Computed values

compound & symmetry & case & method & remark & result & measured \\
\hline
BaAgAuTe2 & Cmme & - & optPBE-vdW & - & theoretical minimum vertical band gap 0.839 eV & - \\
Pb2CdS3 & Immm & - & HSE06 & doubtful & CBM effective mass 0.21 m0 & - \\
VAg3Cu2 & P4/mmm & - & WC & not the ground state; doubtful & electronic DOS in a window of about ±0.2 eV centered on the Fermi energy 0.645 states/eV per atom & - \\
PtInSn & F-43m & - & PET-OMAD-S (machine-learned potential) & - & V/N 21.8 Å³ per atom & - \\
Bi3SbSe6 & R3m & - & rVV10 & - & formation energy from the elements -0.35 eV atom⁻¹ & - \\
YNi2In & P6_3/mmc & - & LAK & - & electronic DOS in a window of about ±0.2 eV centered on the Fermi energy 0.689 states/eV per atom & - \\
RbK4CuO2Se & P4/mmm & - & DD-r2SCANH & - & theoretical minimum vertical band gap 4.139 eV & - \\
TiIrCuAl6 & P4mm & - & PBEsol & - & lowest q = 0 optical phonon frequency ν_opt (minus sign if imaginary) 82.84 1/cm & - \\
Rb2Mg3GeP4 & C222 & - & PET-MAD-S 1.6 (machine-learned potential) & - & formation energy from the elements -0.66 eV atom⁻¹ & - \\
TiTaGe2 & Pmmm & - & r²SCAN & - & V/N 16.3 Å³ per atom & - \\
NaInTe2 & P-3m1 & - & BEEF-vdW & - & formation energy from the elements -0.54 eV atom⁻¹ & - \\
ZnY2O4 & Cmcm & - & MACE-MPA-0 (machine-learned potential) & without LO-TO splitting & highest phonon wavenumber at q = 0 (without LO–TO splitting) 536 1/cm & - \\
Mo5Ir & Cmmm & - & PET-OMat-S (machine-learned potential) & - & lowest q = 0 optical phonon frequency ν_opt (minus sign if imaginary) 75.00 1/cm & - \\
KAg2SbCl6 & R-3 & - & LDA & - & theoretical minimum vertical band gap 2.812 eV & - \\
BaInGeH & P3m1 & on the lattice of SrInGeH & HISS & - & lowest q = 0 optical phonon frequency ν_opt (minus sign if imaginary) 103.5 1/cm & - \\
Sr3NF3 & P2_1/m & on the lattice of Ba3NF3 & PET-MAD-S 1.6 (machine-learned potential) & - & lowest q = 0 optical phonon frequency ν_opt (minus sign if imaginary) -53.34 1/cm & - \\
WPtCu & P4/nmm & - & HISS & without LO-TO splitting & highest phonon wavenumber at q = 0 (without LO–TO splitting) 238 1/cm & - \\
orthorhombic perovskite LaGaO3 & - & +1.5% biaxial strain in the (001) plane & optB88-vdW & - & theoretical minimum vertical band gap 3.601 eV & unstrained LaGaO3 (Pnma): band gap 4.4 eV \\
Ga2SiTe & I-42d & -2% uniaxial strain along [001] & TPSSh & - & theoretical energy band gap 1.30 eV & - \\
Sc3In2AlN6 & P-3m1 & - & PBEsol & - & static k value 38.7 & - \\
monoclinic Ba2BiTaO6 & - & +1% uniaxial strain along [001] & r²SCAN & - & longest O–neighbour distance in the first coordination sphere 1.999 Å; average strain perpendicular to the loading direction -0.328 % & - \\
NiGa2S4 & C2/m & -4.5% uniaxial strain along [010], other dimensions held & HSE06 & - & theoretical energy band gap 1.84 eV & unstrained NiGa2S4 (trigonal layered, P-3m1): optical gap 1.5 eV (single crystal, reflectance with Kramers-Kronig analysis) \\
BaCaV2Ni2Sb4 & C222 & - & PET-OMat-S (machine-learned potential) & - & V/N 23.7 Å³ per atom & - \\
Zn8SeTe7 & P-42m & - & PET-MAD-S 1.6 (machine-learned potential) & - & lowest q = 0 optical phonon frequency ν_opt (minus sign if imaginary) 49.91 1/cm & - \\